Calculated properties

According to GFN1-xTB (tight binding), tetragonal PbSi9 (space group I-4) (remark: doubtful: the gap is so narrow that the bands may be inverted) has a directional harmonic mean hole mass ⟨1/mh*⟩⁻¹ of 0.289 mₑ.
At the DFT (PBE) level, cubic Ba3WSe6 (space group Fm-3m) shows a volume per atom of 33 Å³/atom.
According to RPBE, a sheet of SnPtTe4 (+3.6% biaxial strain in its plane) has an electron affinity of 4.9 eV.
At the DFT (PBE) level, monoclinic ordered Ga0.5Al0.5Sb (space group C2/m) (-1% biaxial strain in the (001) plane) (remark: doubtful) shows an energy relative to the unstrained structure of 1.926 meV/atom.
At the DFT (PBE) level, tetragonal ordered Cd0.2Zn0.8Te (space group I-4m2) shows a heat of formation of -0.4 eV atom⁻¹.
According to DFT (PBE), C40 VSi2 (-4.5% biaxial strain in the (10-10) plane, other dimensions held) has a D(E) averaged from about 0.2 eV below to about 0.2 eV above EF of 0.519 states/eV per atom, an energy relative to the unstrained structure of 87.47 meV/atom and an average in-plane stress (tensile positive) of -27.21 GPa.
At the DFT (PBE) level, Pb2ZrSnO6 (space group Cm) shows a lowest optical-branch frequency at the BZ center (negative for an imaginary mode) of 33.74 cm^-1, a direction-averaged optical dielectric constant of 5.800 and a polarization-averaged long-wavelength refractive index of 2.408.
At the r²SCAN+D3(BJ) level, tetragonal Hg3S2Te (space group I-4m2) (remark: without LO-TO splitting) shows an ω_max(Γ) of 251 cm^-1.
According to GFN1-xTB (tight binding), zinc-blende SiGe (space group F-43m) has a VRH shear modulus G of 39.32 GPa, an E_VRH of 100.7 GPa and a ΔE relative to P3m1 of -4.05 meV/atom.
At the GW (G0W0 from PBE) level, rhombohedral Ba2LaSbO6 (space group R-3) (+2% biaxial strain in the (0001) plane) shows a calculated lowest direct band-gap energy E_dir of 5.356 eV.
According to PET-OMat-S (machine-learned potential), monoclinic Ag2BaSnS4 (space group C2/m) has a lowest optical-branch frequency at the BZ center (negative for an imaginary mode) of 40.97 cm^-1.
At the DFT (PBEsol) level, BaCaHf2O6 (space group Pm) shows a shortest Ba nearest-neighbour distance of 2.809 Å and a distance from Ba to its farthest first-shell neighbor of 3.082 Å.
According to PET-MAD-S 1.6 (machine-learned potential), trigonal MoSiC2 (space group P3m1) has a bulk modulus of 218 GPa.
At the PBE+D3 level, tetragonal KNa3In2Al2 (space group P-4m2) (-0.5% uniaxial strain along [110]) shows a calculated band gap of 0.0 eV.
At the DFT-LDA level, trigonal Bi3Se2S (space group P-3m1) shows a heat of formation of -0.3 eV atom⁻¹.
At the mBJ level, orthorhombic CoNiF4 (space group Cmmm) shows a conduction-band effective mass of 2.95 mₑ.
According to r2SCAN meta-GGA, hexagonal TiO2 (space group P6_222) has a density of 2.234 g/cc, an average nearest-neighbor distance ⟨dNN⟩ of 1.812 Å, a lattice parameter along the a axis of 5.720 Å, a length of lattice vector c of 6.286 Å and a Ti-site bond length averaged over the 4 nearest neighbours of 1.812 Å. Experimentally, TiO2 (rutile, P42/mnm) has a density of 4260 kg/m³, or 4.26 g/cm³ (298 K).
At the DFT (PBE) level, Ta3TiVC5 (space group I4mm) (+2.25% uniaxial strain along [001]) shows a lattice parameter along the a axis of 3.107 Å, a length of lattice vector c of 22.46 Å, a density of 10.75 g/cc, an average nearest-neighbor distance ⟨dNN⟩ of 2.190 Å, a shortest V nearest-neighbour distance of 2.197 Å and a distance from V to its farthest first-shell neighbor of 2.213 Å.
According to r²SCAN+D3(BJ), tetragonal AgInS2 has a volume per atom of 24 Å³/atom. In experiments on AgInS2 (I-42d), the volume is 24.16 Å³/atom (diffraction).
According to PBE+D3(BJ), monoclinic Hf3S4Se2 (space group Cm) (-0.5% biaxial strain in the (010) plane) (remark: doubtful) has a conduction-band effective mass of 0.50 mₑ.
At the DFT (PBE) level, trigonal Zr10Al6O (space group P-31m) (-2.4% biaxial strain in the (11-20) plane) shows a volume per atom of 19 Å³/atom.
At the DFT (PBE) level, HfSiC2 (space group P63mc) (-0.8% biaxial strain in the (0001) plane) shows a directional harmonic mean hole mass ⟨1/mh*⟩⁻¹ of 0.329 mₑ.
According to MACE-MPA-0 (machine-learned potential), monoclinic ZnSiO3 (space group Cm) has a volume per atom of 10 Å³/atom. Experiment gives ZnSiO3 (C2/c) a volume of 11.05 Å³/atom (diffraction).
At the rev-vdW-DF2 level, monoclinic ordered Ta0.5Nb0.5P (space group Cm) (remark: doubtful: it includes the strain energy of another functional's geometry) shows a total energy with respect to the Pmm2-ordered phase of 0.092 meV/atom.